Simulation summary

At the r2SCAN level, D024 TiPd3 (space group P63/mmc) shows a formation energy of -0.65 eV atom⁻¹. As measured, it has a formation enthalpy of -260 kJ/mol. At the LAK level, L12 NbRh3 shows a C33 of 369 GPa, a C44 of 170 GPa and a C66 of 170 GPa. According to HSEsol, szomolnokite (FeSO4·H2O) (space group C2/c) has an effective isotropic shear modulus μ of 27.1 GPa, an E_iso of 69.5 GPa, an isotropic Poisson's ratio of 0.283, a C11 of 140 GPa, a C12 of 62.6 GPa and a C13 of 35.6 GPa. According to r2SCAN, hauerite (MnS2) (space group Pa-3) (remark: in its own antiferromagnetic order) has a magnetization M of 0.00 Bohr magnetons per atom. According to LAK, CrB-type ScSi (space group Cmcm) has a cell parameter a of 4.011 angstrom, a lattice constant b of 9.917 angstrom and a cell parameter along the c axis of 3.663 angstrom. Experimentally, ScSi (Cmcm) has a = 3.988, b = 9.882, c = 3.659 Å (powder, experimental cell quoted from ICSD 42946, on the paper's own axes). At the r2SCAN level, CaAlSiN3 (space group Cc) shows a cell parameter a of 9.844 angstrom, a lattice constant b of 5.647 angstrom and a ∠(a, c) of 90.14 °. At the RPBE level, tetragonal ADA (NH6AsO4) shows a mean atomic volume of 10.7 Å3/atom. Experimentally, NH6AsO4 (I-42d) has a volume of 9.53 Å³/atom (diffraction). According to HSE06+D3, Ag2WO4 (space group Pnn2) has a computed bandgap of 3.29 eV. In experiments on it, the optical gap is 3.22 eV (at an unstated temperature, on a commercial sample). At the LDA level, TlInP2Se6 (space group P-1) shows a cell parameter a of 6.351 angstrom, a lattice constant b of 7.355 angstrom, a cell parameter along the c axis of 11.924 angstrom, an angle between the b and c axes of 99.94 °, a ∠(a, c) of 93.90 ° and a γ of 114.40 °. At the PBE0 level, wolframite NiWO4 shows a formation energy of -1.97 eV atom⁻¹. When it is measured, the formation enthalpy is -270.9 kcal/mol (298 K). At the BEEF-vdW level, BiMn2O5 (space group Pbam) (remark: in its own antiferromagnetic order) shows a magnetization M of 0.00 Bohr magnetons per atom. At the vdW-DF2 level, Pb3Bi2S6 (space group Cmcm) shows a computed bandgap of 0.85 eV. At the HSE06+D3 level, zinc-blende InSb (space group F-43m) shows a computed bandgap of 0.60 eV. Experimentally, it has a band gap of 0.17 eV (zincblende, 300 K). According to vdW-DF2, Cr2O3 (space group R-3c) (remark: in its own antiferromagnetic order) has a magnetization M of 0.00 Bohr magnetons per atom. At the PBE level, FeGe(OH)6 (space group P1) shows a computed minimum direct energy gap of 0.22 eV. At the LAK level, Eu3S4 (space group I-43d) shows a Eu spin moment of 6.48 μ_B. According to r2SCAN, rocksalt SrS (space group Fm-3m) (on the r2SCAN+rVV10 structure) has an electronic dielectric constant of 4.29. As measured, SrS (Fm-3m) has an electronic permittivity of 4.36 (rock-salt). According to PBE+D3, alpha-SnS has a computed minimum direct energy gap of 0.76 eV. In experiments on SnS (Pnma), the smallest direct gap is 1.28 eV (orthorhombic puckered-layer (Pmcn), 300 K, polarized reflection/transmission). At the r2SCANh level, Na2MnGe2Se6 (space group I4/mcm) (on the r2SCAN+rVV10 structure) shows a computed bandgap of 2.27 eV. Measurements on it find an optical gap of 1.93 eV (an indirect gap, at an unstated temperature, by UV-vis-NIR spectroscopy). At the HSE06 level, orthorhombic CaSiN2 shows a cell parameter a of 5.127 angstrom, a lattice constant b of 10.201 angstrom and a cell parameter along the c axis of 14.757 angstrom. Experiment gives it a = 5.123, b = 10.207, c = 14.823 Å (150 K, X-ray diffraction, on the paper's own axes). At the PBE level, C15 RbBi2 shows a mean atomic volume of 38.1 Å3/atom. At the PBE0 level, YCrO4 (space group I41/amd) shows a K_0 of 135 GPa. As measured, it has a bulk modulus of 136 GPa (zircon, powder, 300 K, high-pressure XRD). At the PBEsol level, Magnéli phase V4O7 shows a formation energy of -2.41 eV atom⁻¹. Experiment gives V4O7 (P-1) a formation enthalpy of -635 kcal/mol (298 K). According to r2SCANh, Yb2Ti2O7 (space group Fd-3m) has an effective isotropic shear modulus μ of 116 GPa, an E_iso of 295 GPa, an isotropic Poisson's ratio of 0.271, a C11 of 386 GPa, a C12 of 129 GPa and a C13 of 129 GPa.